First-principles data

According to HISS, Ca3Ni7SiGe (R-3m) (ordering with R-3m symmetry, 100% of pairs unlike) (remark: doubtful: it includes the strain energy of another functional's geometry) has an energy relative to the R3m order of 0.018 meV/atom.

At the HSE06 level, Au3Cu (Pmmn) shows a volume of 16 Å³/atom. In experiments on Au3Cu (Pm-3m), the volume is 15.76 Å³/atom (diffraction).

According to PBEsol, Rh6CuNiAl4 (I4/mmm) has a net moment of 0.1 μB/atom.

At the HISS level, Fr2AsOF5 (I4mm) (-2.4% [110] uniaxial strain) shows a calculated smallest direct gap of 6.209 eV and a hole mass (harmonic mean over directions) of 2.551 m_e.

At the SOGGA11 level, Zr2FeIn3 (P63/mmc) (remark: not the ground state) shows an energy of formation of -0.1 eV/atom.

According to PBEsol, zinc-blende SrO (F-43m) (remark: doubtful) has a Poisson's ratio (Hill average) of 0.399 and a longitudinal speed of sound in a polycrystal of 4.604 km/s. When SrO (Fm-3m) is measured, the longitudinal speed of sound is 5.761 km/s (240 K, Hill average of single-crystal elastic constants). When SrO (phase not stated) is measured, the Poisson's ratio is 0.208 (160 K, Hill average of single-crystal elastic constants).

According to PET-OMAD-S (machine-learned potential), Ta2MoSi5C8 (R3m) has a volume of 12 Å³/atom.

According to PBEsol, KAsSn2O6 (Amm2) (at 6 GPa) has a mean electron mass of 0.41 m_e.